DFT results

formula, space group, lab value, method, volume [Å³/atom]
TiS2, "P42/mnm, No. 136", TiS2 (C2/m): volume 39.12 Å³/atom (diffraction), optB86b-vdW, 19
CdHg2In3Sb3O3, Cm, -, HSE06, 31